Computed values

Formula	Space group	System	Method	Remark	Result	measured
C₇H₃F₂N	P2₁/m	4 GPa	mBJ	doubtful	hole effective mass (harmonic mean over directions) 2.362 mₑ	-
SnZnY₂O₆	C2/m	7.5 GPa	r²SCAN	-	median optical transition energy E_med 9.278 eV	-
AgScCa₂Te₄	P2/m	-	r²SCAN	-	V/N 30 Å3/atom	-
chalcopyrite silver gallium sulfide	-	-	HSE06	-	calculated lowest direct bandgap 2.276 eV; hole effective mass (harmonic mean over directions) 0.557 mₑ; median optical transition energy E_med 6.987 eV	band gap = 2.58 eV
Sc₆O	P-31m	-	MS1	-	ΔEf -0.9 eV/atom	-
SiGe₇	P-4m2	+1.5% uniaxial deformation along [001]	MACE-MPA-0 (machine-learned potential)	-	E_strain 1.313 meV per atom; stress along the uniaxial loading direction (positive for tension) 1.251 GPa	-
Ge₄Se₃Te	Pm	-	rev-vdW-DF2	-	conduction-band effective mass 0.23 mₑ	-
SnHf₂	P6₃/mmc	-	HSE06	-	mean density of states in a window of roughly ±0.2 eV centred on EF 0.313 states/eV per atom; VRH shear modulus G 63.05 GPa; Hill-averaged Young's modulus 160.9 GPa; elastic tensor component C11 214.2 GPa; elastic tensor component C12 97.98 GPa; elastic tensor component C13 49.96 GPa	-
Ge₃Si₇	Cm	-	r²SCAN	-	hole effective mass (harmonic mean over directions) 0.186 mₑ	-
Co₄TiGe₃	I4/mmm	9 GPa	mBEEF	doubtful	V/N 12 Å3/atom	-
MoTiVS₆	P3m1	-	HSEsol	-	max. atomic spin moment ms 1.116 μB	-
CdZnAg₄O₈	F-43m	-	optB88-vdW	doubtful: the cells may be in different spin or electronic states, so their differences needn't come from the stated change	calculated energy band gap 0.0 eV	-
VMoTe₄	P-3m1	-	LDA	-	magnetic moment per atom 0.1 Bohr magnetons per atom	-
Co₁₂NbTaTi₂	P4/mmm	+0.8% uniaxial deformation along [100]	r²SCAN	-	length of lattice vector c 3.562 Å; density 9.780 g/cc; average distance from each atom to its closest neighbor 2.510 Å; minimum distance from Co to its nearest neighbors 2.502 Å; longest Co bond length in the first coordination shell 2.564 Å; average lateral strain -0.264 %	-
PbRuNbLi	F-43m	-	PBEsol	-	elastic tensor component C44 69.38 GPa; Voigt-Reuss-Hill Poisson ratio ν_VRH 0.337; isotropic aggregate VP 4.671 km/s; polycrystalline transverse sound velocity 2.316 km/s; Debye temperature ΘD from the average sound velocity 307.1 K	-
PdCo₃	P-6m2	FM ordering	WC	-	ΔEf 0.1 eV/atom	-
ZnTa₂C	R-3m	-	PBEsol	without LO-TO splitting	ω_max(Γ) 695 cm-1	-
BaCoGa6	P4/mmm	-	rev-vdW-DF2	-	mean density of states in a window of roughly ±0.2 eV centred on EF 0.473 states/eV per atom	-
Ni₅Ru	Amm2	-	r²SCAN	doubtful	ΔEf 0.1 eV/atom	-
Mo₇Ta	P4/mmm	-1.6% uniaxial deformation along [110]	r²SCAN	-	E_strain 5.501 meV per atom; stress along the uniaxial loading direction (positive for tension) -6.789 GPa	-
C₁₆H₁₁BrO	P2₁/c	1.5 GPa	rVV10	-	calculated lowest direct bandgap 1.711 eV	-
AlGa₃N₂As₂	P3m1	-	r2SCAN+SOC	-	mean density of states in a window of roughly ±0.2 eV centred on EF 0.065 states/eV per atom	-
Ru₂TaZr	P4/mmm	+2.4% uniaxial deformation along [100]	PBEsol+DMFT	-	largest screened d-shell local moment in the paramagnetic phase 0.143 μB; largest instantaneous d-shell moment m_inst 1.493 μB; ratio of the quasiparticle effective mass to the band mass 1.141	-
La2YLi3O6	C2/m	-	PBEsol	-	conduction-band effective mass 0.53 mₑ	-
AlCu₄Lu₅	P4/mmm	-	PBEsol	-	V/N 19 Å3/atom	-
SrPdH6	R-3m	on the lattice of SrNiH6	rMS-RPBEl	-	calculated lowest direct bandgap 2.886 eV	-
TaGaSrO₅	C2/c	+0.75% uniaxial deformation along [010]	r²SCAN	-	V/N 14 Å3/atom	-
iron	Fm-3m	+0.5% uniaxial deformation along [111]	WC	doubtful: differences from other cells or methods may come from unequal k-meshes, smearings or other settings	max. atomic spin moment ms 0.380 μB	unstrained Fe (γ, Fm-3m): ordered moment = 0.7 μB (for Fe, neutron diffraction)
Pb4GeSi7	P3m1	-	PET-OMat-S (machine-learned potential)	without LO-TO splitting	ω_max(Γ) 495 cm-1	-
Cu₃Ag₅	P4/mmm	-	PBEsol	-	mean density of states in a window of roughly ±0.2 eV centred on EF 0.273 states/eV per atom	-
Sr2CuWO6	I4/m	-	r²SCAN	-	density 6.894 g/cc; average distance from each atom to its closest neighbor 2.071 Å; lattice constant a 5.388 Å; length of lattice vector c 8.604 Å; mean bond length between the W site and its 6 nearest neighbours 1.925 Å	a = 5.429, c = 8.416 Å (300 K, neutron powder diffraction)
rutile tin dioxide	-	-1.5% isotropic strain within the (100) plane	TASK	-	conduction-band effective mass 0.27 mₑ	unstrained SnO2 (P42/mnm): electron mass = 0.3 m_e (density-of-states)